When TaV₅Rh₂ [P-4m2] (+2% (001) biaxial strain) is calculated with BEEF-vdW, the average volume per atom is 14.8 Å³/atom.

We ran PET-OMat-S (machine-learned potential) on Co₂Ni₂Cu₃ [Imm2] (under 4 GPa) and found that its average volume per atom is 11.0 Å³/atom.

We ran r²SCAN on La2Pt2SiGe3 [Amm2] (-1.5% uniaxial strain along [001]) and found that its average volume per atom is 20.7 Å³/atom.

When Ca3MgZn3 [Imm2] is calculated with r²SCAN, the average volume per atom is 25.9 Å³/atom.

When 2H-molybdenum ditelluride [P6₃/mmc] is calculated with rVV10, the average volume per atom is 26.7 Å³/atom. In the lab, it shows a volume of 24.96 Å³/atom (diffraction).

We ran HSE12 on Y₂PdMn₃Ga₄ [P-4m2] and found that its average volume per atom is 19.5 Å³/atom.

We ran CHGNet 0.3.0 (machine-learned potential) on potassium niobate (KNbO₃) [Amm2] and found that its average volume per atom is 13.7 Å³/atom. Experiment gives it a volume of 12.94 Å³/atom (diffraction).

We ran r²SCAN on Pd₂AlSn [P2₁/c] (under uniaxial strain of -1.6% in the [001] direction) and found that its average volume per atom is 17.3 Å³/atom.

When BeMgGe₂P₄ [I-4] is calculated with PBEsol, the average volume per atom is 19.6 Å³/atom.

When NbGeC2 [P3m1] (-1% biaxial strain in the (0001) plane) is calculated with MACE-MPA-0 (machine-learned potential), the average volume per atom is 13.0 Å³/atom.

We ran HSE06 on Pb2ZrO2Se2 [I4/mmm] (+1% uniaxial strain along [110]) and found that its average volume per atom is 20.5 Å³/atom.

We ran PBEsol on monoclinic Pt₃Si (-0.75% (001) biaxial strain) and found that its average volume per atom is 14.5 Å³/atom.